CoNi3Al4 in No. 229, under biaxial strain of +0.5% in the (001) plane; MEAM (force field); mean atomic volume: 11.9 Å3/atom
Cd3SeTe2 in No. 156; Stillinger-Weber (force field); mean atomic volume: 31.8 Å3/atom
ordered In0.625Sc0.375N in No. 35; SevenNet-l3i5 (machine-learned potential); mean atomic volume: 15.5 Å3/atom
Ti2PtNiSi4 in No. 6; GGA-PBEsol; mean atomic volume: 14.5 Å3/atom
LuYO3 in No. 156; GGA-PBE; mean atomic volume: 13.4 Å3/atom
CoPdSi2 in P21; GGA-PBE; mean atomic volume: 12.6 Å3/atom
bcc tantalum; DFT-LDA; mean atomic volume: 17.3 Å3/atom [measured: volume = 18.06 Å³/atom (diffraction)]
Ga3InAs4 in P-43m; PET-OMAD-S (machine-learned potential); mean atomic volume: 24.1 Å3/atom
GeScSb3S7 in No. 156, under uniaxial strain of -1% in the [0001] direction; rVV10; mean atomic volume: 23.6 Å3/atom
ZrTi2TaVN5 in No. 44, under uniaxial strain of -3% in the [001] direction; SevenNet-0 (machine-learned potential); mean atomic volume: 10.2 Å3/atom
ordered InAs0.75Sb0.25 in No. 38; PBEsol+D3; mean atomic volume: 29.7 Å3/atom
AuAg2In3 in No. 38, under uniaxial strain of -1% in the [100] direction; DFT-LDA; mean atomic volume: 19.4 Å3/atom